Simulation summary

Al2AgRbBr8 (space group P-3, #147) / r2SCAN + SOC / valence spin splitting 0.00 meV / valence spin splitting coefficient α 0.00 eV Å / conduction spin splitting 0.00 meV / conduction spin splitting coefficient α 0.00 eV Å
Sr2NiPdAl4 (space group Amm2) / r2SCAN meta-GGA / quadrupole coupling size (Pd) 136 MHz / highest NQR line (Pd) 40.5 MHz
La3Ag2In9 (space group Immm) / r2SCAN meta-GGA / states at the Fermi level per eV per atom of its element (La 5d) 1.00 / states at the Fermi level per eV per atom of its element (La 4f) 0.10 / states at the Fermi level per eV per atom of its element (Ag 4d) 0.068 / states at the Fermi level per eV per atom of its element (In 5s) 0.068 / states at the Fermi level per eV per atom of its element (In 5p) 0.24
C11H6ClO3P (space group P-1, #2) / r2SCAN+rVV10 / volume 11 Å³ per atom; vs expt.: volume 11.48 Å³/atom (143 K, diffraction)
C14H18CoN12O8 (space group P-1) / r2SCAN+rVV10 / elastic constant (C24) 2.9 GPa / elastic constant (C25) -6.2 GPa / elastic constant (C26) -17.2 GPa / elastic constant (C34) -3.7 GPa / elastic constant (C35) -0.3 GPa / elastic constant (C36) -1.4 GPa
Zn4Tm8Ba5O21 (space group I4/m, #87) / r2SCAN meta-GGA (remark: 4f levels left out) / energy above hull 0.0 meV/atom / density 8.41 g/cm³
C14H8AuFeN7 (space group C2/m), 57Fe Mössbauer spectrum / r2SCAN+rVV10 / isomer shift against α-iron (Fe) 0.30 mm/s / quadrupole splitting (Fe) -0.45 mm/s / field gradient Vzz (Fe) -2.66 ×10²¹ V/m² / field gradient's asymmetry (Fe) 0.23
SnCo3Mg2 (space group P6_3/mmc, #194) / r2SCAN meta-GGA / site moments (Mg) -0.07 μB / site moments (Co) 1.72 μB
Bi2YbO4 (space group P2_1/m, #11) / r2SCAN+rVV10 / magnetisation 0.051 T / spin polarisation at Fermi level -76 %
YI3O9 (space group P2_1/c, #14) / r2SCAN meta-GGA / theoretical band gap 4.0 eV
Hf8Pd3Zn (space group P4/mmm) / r2SCAN meta-GGA / states at the Fermi level 0.55 per eV per atom
SnCd2K2Te4 (space group C2/m, #12) / r2SCAN+rVV10 / formation energy -0.7 eV per atom
Fe3NiSi (space group P213) / r2SCAN meta-GGA / electrons per atom (filled shells, Fe 3d) 6.7 / band centre from the Fermi level (filled shells, Fe 3d) -2.93 eV / electrons per atom (filled shells, Ni 3d) 8.9 / band centre from the Fermi level (filled shells, Ni 3d) -2.73 eV / electrons per atom (filled shells, Si 3p) 3.4 / band centre from the Fermi level (filled shells, Si 3p) -4.70 eV
Li2CuPdO4 (space group P2/m) / HSE06 hybrid DFT / theoretical band gap 2.2 eV
Ti2HgSrO6 (space group C2/c, #15) / r2SCAN meta-GGA / energy above hull 63 meV/atom / cohesive energy 5.61 eV/atom / density 5.20 g/cm³ / formation energy with spin-orbit coupling -2.743 eV/atom
SrZr2Pt2 (space group I4/mmm) / r2SCAN meta-GGA / field gradient Vzz (Sr) 4.57 ×10²¹ V/m² / field gradient's asymmetry (Sr) 0.00 / quadrupole coupling size (Sr) 33.7 MHz / highest NQR line (Sr) 5.62 MHz / field gradient Vzz (Zr) 9.57 ×10²¹ V/m² / field gradient's asymmetry (Zr) 0.00